DFT results

With r2SCAN, we obtain for AsFe2 (Pnma) a magnetic moment per atom of 0.00 μB per atom. With r²SCAN+rVV10, we obtain for CoAlSb2Se6 (Pmc21) an atomic volume of 22.8 Å³ per atom. With r2SCAN, we obtain for Au3Zn (P4/mbm) (remark: metallic, and in good metals electrons carry most of the heat) a Debye sound velocity of 1.22 km/s, a fastest elastic wave speed in any crystal direction of 3.57 km/s, a minimum sound velocity over all directions of 0.86 km/s, a characteristic acoustic impedance of the polycrystalline material of 51.5 MRayl and a Cahill–Watson–Pohl κL,min at room temperature of 0.44 W m⁻¹ K⁻¹. Calculations on Sb2AsBr2 (C2/m) with r²SCAN+rVV10 yield a ΔEf of -0.31 eV atom⁻¹. With r2SCAN, we obtain for Sr2FeH6 (Fm-3m) an atomic volume of 11.3 Å³ per atom. Calculations on Li2BaSnS4 (I-42m) with r²SCAN+rVV10 yield an atomic volume of 23.6 Å³ per atom. Calculations on Cs2GaGdO4 (P2_1) with r2SCAN yield a ΔEf of -2.37 eV atom⁻¹. Calculations on CuMn5Na4O10 (P-1) with r2SCAN yield a maximum atomic magnetic moment μ_max of 3.25 Bohr magnetons and an energy advantage of parallel spin alignment over the best alternative arrangement of -69.3 meV per magnetic atom. With PBE, we obtain for defect chalcopyrite HgIn2Te4 a theoretical Eg of 0.53 eV. As measured, HgIn2Te4 (I-4) has a band gap of 0.86 eV (defect chalcopyrite (uncertain), 298 K). With r2SCAN, we obtain for CsYbI3 (Pnma) a D_calc of 4.98 g/cm³, an energy above the lowest-energy combination of other phases of -2 meV/atom and a cohesive energy of 3.08 eV atom⁻¹. With PBE, we obtain for AuKSe (Cmcm) an atomic volume of 32.4 Å³ per atom. Experimentally, it has a volume of 29.27 Å³/atom (diffraction). Calculations on As2Li2Sr (I4/mmm) with PBEsol, harmonic yield a lowest zone-centre optic phonon wavenumber calculated with PBEsol (negative when imaginary) of 73 cm-1, a highest Γ-point phonon frequency without LO-TO splitting (PBEsol) of 391 cm-1, a lowest cell-doubling zone-boundary phonon frequency from PBEsol (imaginary frequencies given as negative) of 47 cm-1, a most negative phonon frequency (PBEsol, 0 if no imaginary modes) of 0 cm-1, a highest phonon frequency calculated with PBEsol of 401 cm-1 and a PBEsol mean phonon frequency ⟨ω⟩ of 210 cm-1. With r2SCAN, we obtain for Ga3Hf5 (P6_3/mcm) (without spin polarization) a modulus of rigidity of 72 GPa and an E-modulus of 183 GPa. Calculations on ThUC4 (P4/mmm) with r2SCAN yield an atomic volume of 14.5 Å³ per atom. Calculations on PdSn2 (Fm-3m) (wavelength: 633, thickness: 10) with r2SCAN yield a lowest of the three principal plasma energies of 6.67 eV, a reflectivity at 633 nm of 64 %, a quasi-static Q_LSPR (−ε1/ε2) at 633 nm of 0.17, a lightness L* of 86, an a* value of -3 and a b* component in CIE L*a*b* color space of 3. With r²SCAN+D4, we obtain for AuF7Xe (P1) a magnetic moment per atom of 0.00 μB per atom.